First-principles data

formula, symmetry, system, theory, remark, theoretical energy gap [eV], experiment
BaAg2GeSe4, I-42m, -, M06-SX, -, 1.1, "BaAg2GeSe4 (I222): band gap = 1.57 eV (298 K, diffuse reflectance)"
Ni2GaS3 (nickel gallium sulfide), Cm, Imm2 order, WC, -, 0.0, -
C2H6Cl5TaTe, Cmc2_1, at 3 GPa, RS-DDH, -, 3.2, -
copper metavanadate, P-1, -0.8% biaxial strain in the (001) plane, PBEsol+U, -, 1.7, -
Ti-Ru-Ni-Bi compound Ti2RuNiBi2, I-42d, on the lattice of Ti2RuNiSb2, DFT (r2SCAN), -, 0.4, -
C4H12Ag2N4O8Pt, P2_1/c, at 1 GPa, HSE06+D3, -, 2.8, -
Fr2TeCl6, Fm-3m, -, CAM-B3LYP, -, 6.2, -
MgCu2SiSSe3, P1, P1 order with 50% unlike pairs, evGW0@r2SCAN, -, 1.8, -
Hf-Au-Ag compound HfAuAg4, F-43m, on the lattice of HfAuCu4, hybrid DFT (HSE06), -, 0.0, -
Mg-Sn compound MgSn3, P4/mmm, -, hybrid DFT (HSE06), -, 0.0, -
magnesium telluride, I-4m2, on the lattice of MnTe, HSE12s, -, 3.4, "unstrained MgTe (zincblende, F-43m): band gap = 3.4 eV (direct, low temperature)"
CsLiTlBi, R3m, -, hybrid DFT (HSE06), -, 0.7, -
HgCdSTe, R3m, +1% biaxial strain in the (0001) plane, hybrid DFT (HSE06), -, 0.0, -
BaAg2SiS3Se, Cmc2_1, -, vdW-DF-C09, -, 0.9, -
Ru3Ni2Co2, R-3m, -, DFT-PBEsol, -, 0.0, -
InGaAl8As4P6, Pm, "+1.5% biaxial strain in the (001) plane, other dimensions held", GLLB-SC, -, 2.6, -
CoSnF6 (cobalt tin fluoride), I4/m, spins alternating (110) planes, evGW0@r2SCAN, "doubtful: the cells may differ in a second way, such as a distortion that only some of them made, so their differences needn't come from the stated change", 5.1, -
silver aluminum sulfide, P3m1, -, hybrid DFT (HSE06), -, 2.9, "AgAlS2 (I-42d): band gap = 3.13 eV (single crystal, room-temperature gap)"
C3H6N8, P-1, at 1 GPa, HSEsol, -, 5.2, -
RbMgNaTe2, I-4m2, -, hybrid DFT (HSE06), -, 2.6, -
Ru-Cu compound RuCu5, Cmmm, at 5 GPa, DFT (r2SCAN), -, 0.0, -
CdHg2Zn2Se5 (cadmium mercury zinc selenide), R3m, -, hybrid DFT (HSE06), -, 0.7, -
Co2Au5Si (cobalt gold silicide), Pbam, -, HISS, -, 0.0, -
C6H14N2, P2_1/c, +2.25% biaxial strain in the (001) plane, DD-PBE0, -, 7.9, -